First-principles data

- Aurivillius-phase Nb2Bi2PbO9 [Cmc2_1]: HSE06 volume 14.2 Å³/atom [measured: volume = 13.76 Å³/atom (diffraction)]
- HgAg4Ge2S7(010) surface [Cc]: r2SCAN (remark: on (010), next to Ge and S) barrier to splitting gaseous H2 in r2SCAN 0.407 eV, energy of H2's fragments side by side in r2SCAN -0.70 eV, transition-state energy for splitting H2 in r2SCAN 0.41 eV
- Mo2MgO4 [Fd-3m]: r2SCAN+U+rVV10 magnetic moment 0.00 μB/atom
- ordered LiTa0.5Nb0.5O3 [R3]: an optimally tuned hybrid (PBE-based) tuned share of exact exchange at short range 24.9 %, spread of the Wannier function that it's tuned on 1.08 Å²